{"formula": "Sn2HfSc3N2", "sg": "P3m1", "xc": "r²SCAN", "computed bandgap energy [eV]": 0.0}
{"formula": "NaS", "sg": "P-6m2", "xc": "GGA-PBEsol", "mean atomic volume [Å³/atom]": 22, "measured": "NaS (R-3m): volume = 26.23 Å³/atom (diffraction)"}
{"formula": "B3P2Sb", "sg": "P3m1", "case": "-0.75% biaxial strain in the (0001) plane", "xc": "HSE", "computed bandgap energy [eV]": 0.8}
{"formula": "CaPtCu2", "sg": "R3m", "case": "on the lattice of CaNiCu2", "xc": "r²SCAN", "computed bandgap energy [eV]": 0.0}
{"formula": "In2LiSbTe2", "sg": "I-4m2", "xc": "HSE", "mean atomic volume [Å³/atom]": 34}
{"formula": "NiAu3", "sg": "P63/mmc", "xc": "PBEsol+SOC", "electronic DOS in a window of about ±0.2 eV centered on the Fermi energy [states/eV per atom]": 0.624}
{"formula": "Rh10ScZr", "sg": "C2/m", "xc": "HSE", "mean atomic volume [Å³/atom]": 14}
{"formula": "In6As5N", "sg": "P31m", "case": "-0.5% biaxial strain in the (10-10) plane", "xc": "CHGNet 0.3.0+D3(BJ) (machine-learned potential)", "remark": "without LO-TO splitting", "highest Γ-point phonon frequency [1/cm]": 357}
{"formula": "Zn2Pd2MgBa", "sg": "P-3m1", "case": "ε_biax = +0.5% in the (11-20) plane", "xc": "GGA-PBEsol", "electronic DOS in a window of about ±0.2 eV centered on the Fermi energy [states/eV per atom]": 0.418, "elastic strain energy [meV/atom]": 0.280, "mean in-plane normal stress in the tension-positive convention [GPa]": 0.372}
{"formula": "Ga4BAs5", "sg": "I-4m2", "case": "-2% [100] uniaxial strain", "xc": "HSE", "remark": "without LO-TO splitting", "highest Γ-point phonon frequency [1/cm]": 594}
{"formula": "AgCuLa2Ca2P4", "sg": "Cm", "xc": "GGA-PBEsol", "computed lowest direct bandgap [eV]": 0.205}
{"formula": "scheelite-type ScVO4", "sg": "I41/a", "xc": "r²SCAN+D3(BJ)", "remark": "without LO-TO splitting", "highest Γ-point phonon frequency [1/cm]": 844, "measured": "highest zone-centre phonon = 826.1 cm⁻¹ (powder, Raman)"}
{"formula": "GaNi9Ge2", "sg": "P-3m1", "xc": "PET-OMat-S (machine-learned potential)", "mean atomic volume [Å³/atom]": 11}
{"formula": "AgCaTeCl", "sg": "R-3m", "xc": "r²SCAN+D4", "remark": "doubtful: it includes the strain energy of another functional's geometry", "E_f [eV/atom]": -1.5}
{"formula": "ZrVCN", "sg": "R-3m", "xc": "GGA-PBEsol", "theoretical density [g/cm³]": 6.717, "⟨dNN⟩ [Å]": 2.158, "unit-cell edge length a [Å]": 3.092, "cell parameter along the c axis [Å]": 30.13, "mean distance between the zirconium site and the 6 closest atoms [Å]": 2.260}
{"formula": "AlVTa2N2", "sg": "P4/nmm", "xc": "WC", "computed bandgap energy [eV]": 0.0}
{"formula": "Al8Ag2RhTi", "sg": "P422", "xc": "PBEsol+SOC", "electronic DOS in a window of about ±0.4 eV centered on the Fermi energy [states/eV per atom]": 0.459}
{"formula": "Sc2AsTe", "sg": "P63/mmc", "case": "ε_biax = -2% in the (0001) plane", "xc": "GGA-PBEsol", "mean atomic volume [Å³/atom]": 21}
{"formula": "Ni3In2Ge", "sg": "P6/mmm", "case": "-1.6% biaxial strain in the (11-20) plane", "xc": "GGA-PBEsol", "unit-cell edge length a [Å]": 4.926, "cell parameter along the c axis [Å]": 4.377, "theoretical density [g/cm³]": 8.502, "⟨dNN⟩ [Å]": 2.514, "shortest In nearest-neighbour distance [Å]": 2.616, "longest center-to-vertex distance in the In coordination polyhedron [Å]": 2.871}
{"formula": "Al2GaPSb2", "sg": "P3m1", "case": "ε_biax = +1.2% in the (0001) plane", "xc": "PET-OMAD-S (machine-learned potential)", "mean atomic volume [Å³/atom]": 26}
{"formula": "W3NbSi8", "sg": "Pmmm", "xc": "MACE-MPA-0 (machine-learned potential)", "E_f [eV/atom]": -0.4}
{"formula": "Mg2SiO4", "sg": "Fddd", "xc": "r²SCAN+rVV10", "remark": "doubtful: it includes the strain energy of another functional's geometry", "total-energy difference E − E_Fd-3m [meV/atom]": 59.58}
{"formula": "β-MgAgSb", "sg": "P4/nmm", "case": "+1.5% biaxial strain in the (100) plane", "xc": "CHGNet 0.3.0 (machine-learned potential)", "wavenumber of the lowest-lying optical phonon at the Brillouin zone centre (negative if imaginary) [1/cm]": 39.63}
{"formula": "AgCuGa2O4", "sg": "P-6m2", "case": "-3.6% biaxial strain in the (0001) plane, other dimensions held", "xc": "HSE", "computed lowest direct bandgap [eV]": 3.331, "elastic strain energy [meV/atom]": 35.20, "mean in-plane normal stress in the tension-positive convention [GPa]": -14.78}